DFT results

PET-OMat-S (machine-learned potential) predicts that RuMoGeSi3 (P4mm) (remark: without LO-TO splitting) has a highest optical phonon frequency at Γ of 371 cm⁻¹.
optB88-vdW gives alpha-tin monoxide (P4/nmm) (+2.4% (001) biaxial strain) (remark: doubtful: the pseudopotential, basis or grid may have caused an error; without LO-TO splitting) a highest optical phonon frequency at Γ of 398 cm⁻¹.
DFT-PBEsol predicts that Li2ZrN2 (P-3m1) (+3% uniaxial strain along [11-20], other dimensions held) (remark: without LO-TO splitting) has a highest optical phonon frequency at Γ of 610 cm⁻¹.
DFT-PBE gives a sheet of BN (+1% biaxial strain in its plane) (remark: without LO-TO splitting) a highest optical phonon frequency at Γ of 1291 cm⁻¹.
DFT-PBE gives cubic fluorite tin dioxide (remark: without LO-TO splitting) a highest optical phonon frequency at Γ of 508 cm⁻¹. Experimentally, SnO2 (rutile, P42/mnm) has a highest zone-centre phonon of 776 cm⁻¹ (single crystal, B2g, Raman).
DFT-PBE gives an ultrathin sheet of TiTe2 (titanium ditelluride) (remark: without LO-TO splitting) a highest optical phonon frequency at Γ of 262 cm⁻¹.
MACE-MPA-0 (machine-learned potential) gives MgCdZn2O4 (P3m1) (remark: without LO-TO splitting) a highest optical phonon frequency at Γ of 552 cm⁻¹.
Stillinger-Weber (force field) predicts that greenockite (cadmium sulphide) (-1.6% (0001) biaxial strain) (remark: without LO-TO splitting) has a highest optical phonon frequency at Γ of 391 cm⁻¹. Measurements on CdS (F-43m) find a highest zone-centre phonon of 246 cm⁻¹ (film, 4.1 nm, 100 K, in situ resonant Raman).